DFT results

| Crystal | Space group | System | lab value | Method | Remark | Result |
|---|---|---|---|---|---|---|
| NbFeMn2O6 | R3, rhombohedral | 600 K | - | r2SCAN+U | - | lattice thermal conductivity (a) 2.9 W/(m K); lattice thermal conductivity (b) 2.9 W/(m K); lattice thermal conductivity (c) 2.6 W/(m K) |
| zinc(II) oxide | P3m1, trigonal | - | ZnO (P63mc): highest zone-centre phonon 551.7 cm⁻¹ (single crystal, 10 K, inelastic neutron scattering) | DFT (r2SCAN) | without LO-TO splitting | highest zone-center phonon 560 cm-1 |